Q: What does optB88-vdW give for rock-salt europium telluride (space group No. 225)?
A: The mean atomic volume is 34 A^3/atom.
When it is measured, the volume is 35.68 Å³/atom (diffraction).

Task: estimate the PBE0 result for dicalcium cuprate (space group No. 71).
Answer: calculated energy gap 4.1 eV
Experiment gives it a band gap of 1.7 eV (electron spectroscopy).